DFT results

[DFT (r2SCAN)] Ba2MoN2 in C2/m: ΔE_f = -0.70 eV/atom
[r²SCAN+rVV10] Hg₂Te in Imm2, orthorhombic: ΔE_f = -0.06 eV/atom
[HSEsol] GaFeCu₂S₄ in I4̄2m, tetragonal: ΔE_f = -0.64 eV/atom
[DFT (r2SCAN)] NbGd₂O₅ in Pnma, orthorhombic: ΔE_f = -3.36 eV/atom
[DFT (r2SCAN)] Al4Si3 in R-3m: ΔE_f = 0.19 eV/atom
[DFT (r2SCAN)] Ba₂SiSb₆ in C2/m, monoclinic: ΔE_f = -0.52 eV/atom
[r²SCAN+U+rVV10] MnO₂ in Pbcn, orthorhombic: ΔE_f = -1.83 eV/atom [experiment: MnO2 (P42/mnm): formation enthalpy -520 kJ/mol (298 K, Kubaschewski thermochemical tables)]
[DFT (r2SCAN)] MgY₂O₄ in P3̄m1, trigonal: ΔE_f = -3.54 eV/atom
[r²SCAN+rVV10] CdInSbTe in R3m: ΔE_f = -0.23 eV/atom
[DFT (r2SCAN)] TiCu₂O₅ in Pnnm, orthorhombic: ΔE_f = -1.49 eV/atom
[DFT (r2SCAN)] NaLiHgO2 in P4/nmm: ΔE_f = -1.34 eV/atom
[DFT (r2SCAN)] LaYAl2O6 in R32: ΔE_f = -3.60 eV/atom
[DFT (r2SCAN)] AlZn₅Ni₆ in P2/m, monoclinic: ΔE_f = -0.33 eV/atom
[DFT (r2SCAN)] Zr₄HfC₄ in P1̄, triclinic: ΔE_f = -0.97 eV/atom
[hybrid DFT (HSE06)] SrSnTc2O6 in R3: ΔE_f = -1.77 eV/atom
[DFT (r2SCAN)] La2YCuO5 in P-3m1: ΔE_f = -3.19 eV/atom
[DFT (r2SCAN)] YTiN2 in P3: ΔE_f = -1.87 eV/atom
[DFT (r2SCAN)] W2N3 in P63/mcm, no spin: ΔE_f = -0.57 eV/atom
[HSE06+D3] RuNbO5 in P-1: ΔE_f = -1.72 eV/atom
[r²SCAN+rVV10] GaScSb₂ in P2/m, monoclinic: ΔE_f = -0.43 eV/atom
[DFT (r2SCAN)] SbO₂F in P2₁/c, monoclinic: ΔE_f = -1.73 eV/atom
[r²SCAN+rVV10] Al₇Te₁₀ in R32, rhombohedral: ΔE_f = -0.52 eV/atom
[r²SCAN+U] Ni3HfO5 in Cm: ΔE_f = -2.00 eV/atom
[DFT (r2SCAN)] NiNbC in Pmma, orthorhombic: ΔE_f = -0.38 eV/atom